First-principles data

We ran CHGNet 0.3.0+D3(BJ) (machine-learned potential) on CuCNS (space group P63mc) and found that its cell volume per atom is 16.6 Å³ per atom. Experimentally, CuCNS (Pbca) has a volume of 16.53 Å³/atom (diffraction).

We ran EAM (force field) on tetragonal Fe₃Co₃Pt₂Ni₂ intermetallic (space group P4mm) (remark: doubtful: it relaxed to a cell whose proportions differ from the given one's by over 8%) and found that its elastic stiffness coefficient c44 is 114.3 GPa, its ν (Hill average) is 0.368, its vL (polycrystal) is 4.772 km/s, its transverse sound velocity vt of the polycrystalline aggregate is 2.183 km/s and its ΘD (elastic) is 323.2 K.

We ran TASK on orthorhombic KTlCdHfS₄ (space group I222) (remark: doubtful) and found that its hole eff. mass (directional harmonic avg.) is 1.153 m_e.

We ran r²SCAN on triclinic ordered RhAl₀.₆₂₅Ga₀.₃₇₅ (space group P1) (P1 site ordering, fraction of unlike pairs = 58%) and found that its theoretical electronic band gap is 0.00 eV.

When Ba4CuAgAu2O8 (space group I4/mmm) is calculated with MACE-MPA-0 (machine-learned potential), the cell volume per atom is 18.4 Å³ per atom.

We ran r²SCAN on orthorhombic Ag₂CdGeSeTe₃ (space group Ama2) and found that its mass density is 5.820 g/cc, its mean nearest-neighbour distance is 2.603 Å, its a is 8.910 Å, its b-axis length is 8.776 Å and its lattice parameter c is 12.59 Å.

We ran r²SCAN+D3(BJ)-ATM on tetragonal BaSr₂AlO₄F (space group I4/mcm) (ε_biax = -2.4% in the (110) plane) and found that its CBM effective mass is 1.11 m_e.

We ran GGA-PBEsol on trigonal AuNi₂InSn₄ intermetallic (space group P-3m1) ((11-20) in-plane biaxial strain of +1%, no out-of-plane cell relaxation) and found that its average DOS within approximately ±0.2 eV of the Fermi level is 0.425 states/eV per atom, its E_strain is 2.548 meV per atom and its mean in-plane stress σ∥ (positive = tensile) is 1.914 GPa.